tetrataenite (NiFe)
functional: EAM (force field)
remark: without LO-TO splitting
highest Γ-point phonon frequency: 297 cm-1

cesium oxide CsO (Immm, orthorhombic), under an applied pressure of 2 GPa
functional: PET-MAD-S 1.6 (machine-learned potential)
remark: without LO-TO splitting
highest Γ-point phonon frequency: 849 cm-1
expt.: CsO (Immm) at ambient pressure: highest zone-centre phonon 742 cm⁻¹ (by Raman scattering)